Calculated properties

Q: What does PBE give for CaCr₄Zn₈ (space group I4/mmm)?
A: The unit-cell edge length a is 9.351 Å and the lattice parameter c is 4.756 Å.

Q: What does PBEsol give for WTeO₆ (space group P4/mmm) (3 GPa) (remark: doubtful)?
A: The unit-cell edge length a is 5.402 Å, the lattice parameter c is 3.826 Å, the volumetric mass density is 6.060 g/cc, the mean NN distance is 1.894 Å and the average Te-site bond length (6 nearest neighbors) is 1.929 Å.

Q: What does LDA give for ScTaCl₈ (space group P2)?
A: The atomic volume is 23 Å³ per atom.

Q: What does PBEsol give for CuIn4AuSn4 (space group C2) (+1.5% biaxial strain in the (001) plane) (remark: doubtful: the k-mesh, or the interpolation on it, may be too coarse)?
A: The density of states N(E) averaged over approximately E_F ± 0.2 eV is 0.395 states/eV per atom.

Task: estimate the r2SCAN result for Li3TaO4 (space group Pmn21) (+1% uniaxial strain along [001]).
Answer: atomic volume 11 Å³ per atom
In experiments on unstrained Li3TaO4 (C2/c), the volume is 9.39 Å³/atom (diffraction).

Task: estimate the HSE06 result for CaPbW₂O₈ (space group I4̄) (15 GPa).
Answer: computed bandgap energy 3.5 eV

Task: estimate the LDA result for TiS₂ (titanium disulfide) (space group P6₃/mmc) (4 GPa).
Answer: density of states at the Fermi level 0.315 states/eV per atom

Q: What does LAK give for Cd4As2S (space group P3m1)?
A: The density of states N(E) averaged over approximately E_F ± 0.2 eV is 0.056 states/eV per atom.